Crystal	Space group	Case	Theory	Remark	Ionization energy [eV]	measured
gallium phosphide (110)	-	t$_{film}$ = 7.7 Å	HSE06@PBE	-	5.80	ionisation energy 6.01 eV ((110) face)
α-cristobalite silica (100)	P4$_{1}$2$_{1}$2	t$_{film}$ = 5.0 Å	HSE06 hybrid DFT	-	9.88	SiO2 (amorphous): ionisation energy 9.4 eV
trigonal As1 Ga2 In1 Sb2 (11-20)	P3m1	t$_{film}$ = 8.8 Å	r2SCAN+D4	-	4.92	-
InGaSe2	P-3m1	sheet, 2 layers	DFT-LDA	-	5.71	-
perovskite lanthanum scandate (001)	-	t$_{film}$ = 11.4 Å	DFT (PBE)	-	5.46	-
cubic cesium hexafluoroaluminate (110)	Fm-3m	t$_{film}$ = 6.5 Å	DFT-LDA	-	6.28	-
orthorhombic P4 Sr3 (010)	Fdd2	t$_{film}$ = 4.3 Å	DFT (PBEsol)	-	3.29	-
GaN	-	(110) film, about 10 Å thick, with In for the outermost Ga	DFT (PBEsol)	-	4.76	-
indium nitride (11-20)	-	t$_{film}$ = 5.4 Å	DFT (PBE)	-	5.18	-
In3Ga2As5	Imm2	(100) surface, 6.3 Å film	DFT (PBEsol)	-	5.00	-
Bi1 Sb1 Se1 Te2	-	2D sheet	PBEsol+D3(BJ)	doubtful	5.14	-
rhombohedral S1 Se1 Zn2 (11-20)	R3m	t$_{film}$ = 5.8 Å	DFT (PBE)	-	5.78	-
rutile titanium dioxide (110)	-	t$_{film}$ = 9.7 Å	DFT (PBEsol)	-	7.28	ionisation energy 7.67 eV (single crystal, (110) face, UPS work function plus XPS valence-band edge)
rhombohedral Ga1 In1 S2	R3m	2D sheet, 2-layer	revPBE+D3(BJ)	doubtful	6.15	-
monoclinic S4 Sn1 Ti1	C2/m	2D sheet, 3-layer	r2SCAN+rVV10	-	6.67	-
monoclinic Ge1 N2 O1 Si1 (100)	P2$_{1}$	t$_{film}$ = 14.3 Å	HSE06@PBE	-	7.73	-
orthorhombic bismuth selenoiodide (010)	Pnma	t$_{film}$ = 4.2 Å	HSEsol	-	6.61	BiSeI (Pnma): ionisation energy 6.3 eV (approximate, BiOI contamination on sample surface)
silicon (111)	-	slab thickness 6.3 Å, H-passivated	revTPSS	-	5.02	-
zinc-blende GaAs	F-43m	(110) surface, 10.0 Å film	PBEsol+D3	-	4.75	ionisation energy 5.47 eV ((110) face)
zinc-blende titanium carbide (110)	F-43m	t$_{film}$ = 6.7 Å	HSE06 hybrid DFT	-	4.12	-
monoclinic Mg3 O5 Zn2 (100)	C2/m	t$_{film}$ = 8.7 Å	DFT (PBE)	-	4.25	-
monoclinic Pt2 S1 Se3	P2/m	2D sheet, 1-layer-thick film	optB88-vdW	-	4.96	-
ZnS	-	(10-10) film, about 10 Å thick, with Te for the outermost S	r2SCAN meta-GGA	-	4.52	-
rhombohedral Bi1 Sb1 Te3	R-3m	2D sheet, 3-layer	r2SCAN+D4	doubtful	4.97	-
monoclinic Ge3 Si1 (100)	C2/m	slab thickness 13.0 Å, H-passivated	HSE06@PBE	-	4.75	-
GST124	-	2D sheet	DFT-LDA	doubtful	4.79	-
trigonal Ca1 Cd2 P2 (11-20)	P-3m1	t$_{film}$ = 4.3 Å	DFT (PBE)	-	4.69	-
chalcopyrite zinc tin arsenide (110)	-	t$_{film}$ = 8.3 Å	DFT (PBE)	-	4.84	-
InGaAlAs3	Imm2	(100) surface, 6.2 Å film	DFT-LDA	-	5.10	-
gold(I) bromide	-	2D sheet	DFT (PBEsol)	-	5.23	-
wurtzite indium antimonide (11-20)	-	t$_{film}$ = 4.7 Å	DFT (PBE)	-	4.99	InSb (F-43m): ionisation energy 4.8 eV (photoemission threshold)
hexagonal lithium chloride (10-10)	P6$_{3}$mc	t$_{film}$ = 3.4 Å	r2SCAN meta-GGA	-	7.98	-